Comparing methods with experiment: Debye temperature

LaNi (Cmcm)
- expt.: 166 K (CrB type, from Bloch-Grüneisen fit to resistivity, Bloch-Grüneisen resistivity fit)
- calculated, r²SCAN: 160 K

half-Heusler MnNiSb (F-43m)
- expt.: 312 K (bulk, from wave vector dependent scattering, inelastic neutron scattering)
- calculated, DFT-LDA: 351 K
- calculated, BLYP: 301 K
- calculated, r²SCAN: 349 K
- calculated, rev-vdW-DF2: 331 K
- calculated, GGA-PBEsol: 346 K
- calculated, revPBE: 325 K
- calculated, r²SCAN+D4: 353 K
- calculated, HSE: 328 K

YbAl3 (Pm-3m)
- expt.: 453 K (polycrystal, from elastic constants, room-temperature sound speeds from resonant ultrasound spectroscopy)
- calculated, r²SCAN: 438 K

tetragonal AgInSe2
- expt.: 138 K (chalcopyrite, single crystal)
- calculated, GGA-PBEsol: 175.4 K
- calculated, r²SCAN+rVV10: 162.6 K
- calculated, SOGGA: 173 K
- calculated, r²SCAN+D3(BJ): 166.1 K
- calculated, r²SCAN: 171.9 K
- calculated, DFT-LDA: 172.3 K
- calculated, GGA-PBE: 174.6 K
- calculated, PET-OMAD-S (machine-learned potential): 171.3 K